[DFT-PBE] tetragonal Re3Mn3In2C2 (P-4m2, No. 115) (remark: not the ground state): density of states within about 0.2 eV of the Fermi level = 0.772 states/eV per atom, spin polarisation near the Fermi level = -15.38 %, largest spin moment on one atom = 2.282 μB
[DFT-r2SCAN] monoclinic RuRhAl2 (P2/m, No. 10), ordered P4/mmm structure: density = 8.116 g/cm³, mean distance to the nearest neighbour = 2.578 Å
[Tersoff (force field)] monoclinic ordered Si0.5Ge0.5 (Cm, No. 8): volume = 21.3 Å³/atom
[PET-MAD-S 1.6 (machine-learned potential)] monoclinic ordered VSe0.5S0.5 (C2/m, No. 12): shear modulus (Hill average) = 84.07 GPa, Young's modulus (Hill average) = 207.6 GPa
[PET-OMAD-S (machine-learned potential)] monoclinic ordered Sc0.25Al0.75N (Cc, No. 9): energy of formation = -1.50 eV/atom
[DFT (LDA)] GaN (gallium mononitride): elastic constant C33 = 405.5 GPa, elastic constant C44 = 94.32 GPa, Poisson's ratio (Hill average) = 0.264, Vickers hardness (empirical estimate) = 16.73 GPa, longitudinal speed of sound in a polycrystal = 7.450 km/s, transverse speed of sound in a polycrystal = 4.218 km/s; vs expt.: C33 = 399 GPa (wurtzite), C44 = 98 GPa (wurtzite, single crystal, 303 K, resonant ultrasound spectroscopy with laser-Doppler interferometry), Poisson's ratio = 0.23 (biaxial strain, survey of literature data, x-ray lattice strain), Vickers hardness = 12 GPa (295 K), longitudinal speed of sound = 8 km/s (wurtzite), transverse speed of sound = 4.44 km/s (from the single-crystal elastic constants)
[DFT-PBEsol] hexagonal NbAl5 (P6_322, No. 182) (remark: doubtful): density of states within about 0.4 eV of the Fermi level = 0.505 states/eV per atom
[r2SCAN+rVV10] Mo2RhPtAl4 (R-3m), at 12 GPa (remark: doubtful): net moment = 0.36 μB/atom
[DFT-PBEsol] LiHgPO4 (Pnma) (remark: doubtful): computed band gap = 1.57 eV
[r2SCAN+rVV10] ZnSn3O4 (P4mm): computed band gap = 1.16 eV
[DFT-PBE] cubic SnPb3 (Fm-3m, No. 225), with the lattice vectors of ZnPb3: density of states within about 0.2 eV of the Fermi level = 0.563 states/eV per atom
[DFT-r2SCAN] tetragonal AgAuF4 (silver tetrafluoroaurate) (I4/mcm, No. 140) (remark: doubtful): lattice constant c = 10.77 Å, mean distance to the nearest neighbour = 2.049 Å; vs expt.: a = 5.791, c = 10.817 Å (synchrotron powder XRD)
[PET-OMAD-S (machine-learned potential)] orthorhombic Sc2Pt3Si2 (Pbam, No. 55), +2.25% (010) biaxial strain, out-of-plane dimension fixed: energy relative to the unstrained cell = 18.91 meV/atom, mean in-plane stress, positive in tension = 8.073 GPa
[DFT-PBE] monoclinic NbW3CN3 (Cm, No. 8): density of states within about 0.2 eV of the Fermi level = 0.512 states/eV per atom
[SevenNet-0+D3(BJ) (machine-learned potential)] hexagonal ordered W0.5Mo0.5S2 (P-6m2, No. 187) (remark: without LO-TO splitting): top optical phonon = 418 cm-1
[DFT-PBEsol] Mg2Zn3Te5 (Imm2): volume = 29.9 Å³/atom
[PET-OMat-S (machine-learned potential)] rhombohedral ordered CdS0.4Se0.4Te0.2 (R3m, No. 160): shear modulus (Hill average) = 15.35 GPa, Young's modulus (Hill average) = 41.31 GPa, elastic constant C11 = 65.44 GPa, elastic constant C12 = 36.13 GPa, elastic constant C13 = 30.67 GPa, elastic constant C33 = 76.51 GPa
[PBE0@PBE] ZnS (P63mc), started as P63mc (form 1): computed band gap = 4.16 eV; vs expt.: ZnS (phase not stated): band gap = 3.7 eV (298 K)
[DFT-r2SCAN] rhombohedral KTaS3 (R3m, No. 160): lattice constant a = 6.872 Å, lattice constant c = 8.599 Å, density = 4.480 g/cm³, mean distance to the nearest neighbour = 2.503 Å, shortest distance from S to its first shell of neighbours = 2.277 Å, longest distance from S to its first shell of neighbours = 2.669 Å
[PBEsol+D3(BJ)] CdZn5S4Se2 (P3m1): mean electron mass = 0.12 m_e
[PET-OMat-S (machine-learned potential)] monoclinic ordered Ga0.25Al0.75Sb0.5As0.5 (Pm, No. 6), uniaxially strained by +2% along [010] (remark: without LO-TO splitting): top optical phonon = 338 cm-1
[PBEsol+D3(BJ)] 2H-CuAlO2 (P63/mmc), +1.2% biaxial strain in the (0001) plane: lowest optical phonon at the zone centre (negative if imaginary) = 71.34 cm⁻¹, mean electronic relative permittivity = 5.710; vs expt.: unstrained CuAlO2 (R-3m): electronic permittivity = 5.1 (single crystal, in the basal plane, fit to refractive-index dispersion from interference fringes)
[DFT-PBEsol] cubic K2CuBiBr6 (Fm-3m, No. 225): hole mass (harmonic mean over directions) = 0.359 m_e
[revPBE] PbVSe3 (Pm-3m) (remark: not the ground state): density of states within about 0.2 eV of the Fermi level = 0.858 states/eV per atom, spin polarisation near the Fermi level = 71.13 %